Computed values

## Co5HfLa3O14 (P1)
PBE+U results
volume per atom: 13.5 Å^3/atom

## Mg14SbSn (Amm2)
PET-OMat-S (machine-learned potential) results
volume per atom: 23.1 Å^3/atom

## NbO6Sr2Zr (I4/m), ε_biax = -1.2% in the (100) plane
CHGNet 0.3.0 (machine-learned potential) results
volume per atom: 13.8 Å^3/atom

## C3O8W (C2), at 4 GPa
MACE-MPA-0 (machine-learned potential) results
volume per atom: 9.4 Å^3/atom

## CoCuIn2 (P-6m2)
DFT (PBEsol) results
volume per atom: 16.3 Å^3/atom

## Sc2O3 (scandium oxide) (R3m), uniaxial [11-20] strain of -1.2%
CHGNet 0.3.0 (machine-learned potential) results
volume per atom: 12.5 Å^3/atom
experimental value: unstrained Sc2O3 (Ia-3): volume = 11.92 Å³/atom (diffraction)

## Sr2InTaO6 (P21/c)
MACE-MPA-0 (machine-learned potential) results
volume per atom: 13.9 Å^3/atom
experimental value: volume = 13.35 Å³/atom (diffraction)

## cubic Li3Bi (Fm-3m)
r2SCAN meta-GGA results
volume per atom: 18.6 Å^3/atom

## O5SbTa (I4mm), at 5 GPa
DFT (PBEsol) results
volume per atom: 17.8 Å^3/atom

## WZ aluminum arsenide
TPSS results
volume per atom: 23.2 Å^3/atom
experimental value: AlAs (F-43m): volume = 22.67 Å³/atom (diffraction)

## BaMoS4 (I41/a), -1% uniaxial strain along [001]
DFT (PBEsol) results
volume per atom: 27.2 Å^3/atom

## IrNa4O4 (I4/m), uniaxial [110] strain of -1.2%
SevenNet-0 (machine-learned potential) results
volume per atom: 14.1 Å^3/atom

## Ir5Ru3 (Amm2), ε_biax = -1.2% in the (001) plane
DFT (PBEsol) results
volume per atom: 13.6 Å^3/atom

## LiSe (P63/mmc)
PET-OMAD-S+D3(BJ) (machine-learned potential) results
volume per atom: 17.4 Å^3/atom

## La2MgP2Te (P-6m2)
PET-OMat-S (machine-learned potential) results
volume per atom: 34.4 Å^3/atom

## Mg2O5Zn3 (C2/m)
DFT (PBE) results
volume per atom: 10.0 Å^3/atom